DFT results

At the DFT-r2SCAN level, Ag4InGa (space group Cmcm) (-0.5% biaxial strain in the (100) plane) shows a volume per atom of 18.0 Å³ per atom. At the PET-OMat-S (machine-learned potential) level, CoGa$_5$U (space group P4/mmm) (uniaxial [001] strain of +2%) shows a volume per atom of 17.5 Å³ per atom. As measured, unstrained CoGa5U (P4/mmm) has a volume of 17.21 Å³/atom (diffraction). According to r²SCAN+D3(BJ), Ga6S2Se2Te5 (space group C2/m) has a volume per atom of 26.0 Å³ per atom. According to GFN1-xTB (tight binding), Pb4SnSe5 (space group R-3m) (at 4.5 GPa) has a volume per atom of 24.1 Å³ per atom.